1. Co2Zn (space group P21/m), double counting: fixed, kelvin: 600: r2SCAN+DMFT at 600 K with a fixed double counting spectral weight on magnetic ions normalised to the total at the poorer edge of the DMFT energy gap, assigned 0 if there is no gap or a broad band sets it 0.00 %
2. LaSI (space group Pbca): r²SCAN B_0 41 GPa
3. MgGeV2O8 (space group C2/m): HSE enthalpy of formation -2.3 eV atom⁻¹
4. Sr3Cd2As2Se2 (space group R-3m), (0001) surface: r2SCAN+rVV10 surface energy per unit area 0.7 J m-2
5. orthorhombic ordered Ga0.25Al0.75N(210) surface (space group Pmn21): r2SCAN+rVV10 surface energy per unit area 2.5 J m-2
6. KTa6Si6N15 (space group P-62m): r²SCAN enthalpy of formation -1.3 eV atom⁻¹
7. triclinic Er8MnAl7O24 (space group P-1): r2SCAN0 (remark: 4f moments left out; the magnetic order is undecided) magnetic moment 0.1 μB/atom
8. Zn2AlSiPSe4 (space group C222): r²SCAN cell volume per atom 22 Å^3/atom
9. rhombohedral Ni2Pd5Al8 (space group R-3m), neutral vacancy on the nickel sublattice (V_Ni): r²SCAN change in net spin moment caused by a single vacancy 0.00 Bohr magnetons
10. TiVGaGeC (space group Pnma): r²SCAN magnetic moment 0.0 μB/atom
11. tetragonal In8As7NS32(120) surface (space group P-4): r2SCAN+rVV10 surface energy per unit area 0.4 J m-2
12. trigonal HfTi2O6 (space group P-31m), neutral vacancy on the oxygen sublattice (V_O), O-rich: r²SCAN formation enthalpy 6.1 eV
13. CuInSiSe4 (space group I-4): r2SCAN+rVV10 enthalpy of formation -0.5 eV atom⁻¹
14. NaPaSb2 (space group R-3m), elements: metals: r2SCAN+rVV10 ΔE for the lowest-energy site swap of two unlike atoms 1.38 eV
15. monoclinic terbium digermanate (Tb2Ge2O7) (space group C2/m): HSE (remark: 4f levels left out) theoretical lowest direct bandgap 5.80 eV, theoretical band gap with SOC 5.80 eV
16. monoclinic tritin tetraoxide (Sn3O4) (space group P21/c): HSE theoretical energy band gap 2.8 eV; vs measured: Sn3O4 (P21/c): band gap = 2.46 eV (powder, nanostructure, UV-vis diffuse reflectance)
17. rhombohedral Ba2Zn(BO3)F3 (space group R3m): r²SCAN G 35.4 GPa, modulus of elasticity 90.5 GPa
18. Cr2TiN2H (space group P-3m1): r²SCAN enthalpy of formation -0.8 eV atom⁻¹
19. triclinic PdW8O23 (space group P1): HSE magnetic moment 0.0 μB/atom
20. orthorhombic Zn10Pd3O16 (space group Pmmm): HSE theoretical lowest direct bandgap 3.01 eV, theoretical band gap with SOC 2.96 eV, density ρ 6.52 g/cm^3, energy relative to competing phases 94 meV atom⁻¹
21. tetragonal ordered Ba0.125Ca0.875WO4 (space group P-4): r2SCANh cell volume per atom 13 Å^3/atom
22. CsAu3S2 (space group P-3m1): r2SCAN+rVV10 magnetic moment 0.0 μB/atom
23. Y3Ni4 (space group Cmcm), (011) surface: r²SCAN surface energy per unit area 1.4 J m-2
24. hexagonal ditantalum carbide (Ta2C) (space group P63mc), temperature: 1600: PET-MAD corrected by r2SCAN, by classical dynamics at 300 K linear expansion coefficient α at 300 K from MD with a DFT-corrected force field 5.9 ×10⁻⁶ K⁻¹